DFT results

Crystal, Symmetry, System, measured, Functional, Atomic volume [A^3/atom]
tetragonal Ba₂PbSnO₆, "P4/mmm, No. 123", uniaxially strained by -1.5% along [100], -, MACE-MPA-0 (machine-learned potential), 15.4
rhombohedral Al₅B₂N₇, "R3m, No. 160", -, -, DFT-PBEsol, 9.2
α-pentatantalum trisilicide, "I4/mcm, No. 140", biaxially strained by +0.8% in the (001) plane, unstrained Ta5Si3 (I4/mcm): volume 15.44 Å³/atom (diffraction), PET-OMAD-S (machine-learned potential), 15.8
MgO, Fm-3m, at 9 GPa, "MgO (Fm-3m) at ambient pressure: volume 9.35 Å³/atom (300 K, diffraction)", rigid-ion Morse (force field), 9.1
cubic ZrAg₅, "F4̄3m, No. 216", -, -, DFT-PBEsol, 17.9
rock-salt strontium oxide, -, pressure: 10 GPa, SrO (Fm-3m) at ambient pressure: volume 17.18 Å³/atom (diffraction), DFT-PBE, 16.1
ZrTiO4, C2/m, +0.75% biaxial strain in the (010) plane, -, DFT (r2SCAN), 13.5
cubic strontium hafnate, "Pm3̄m, No. 221", pressure: 4 GPa, -, DFT-PBE, 13.9
orthorhombic Fe₃Ni₂, "Fmmm, No. 69", biaxially strained by +0.5% in the (001) plane, -, DFT-PBEsol, 10.9
trigonal CoPd₃Cu₂Sn₆, "P3̄m1, No. 164", uniaxially strained by -3% along [0001], -, DFT (r2SCAN), 18.8
phenacite-type germanium nitride, -, uniaxially strained by +1.5% along [11̄00], -, DFT-PBE, 13.1
tetragonal LaNbS₄, "I4̄m2, No. 119", pressure: 3 GPa, -, DFT-PBEsol, 25.8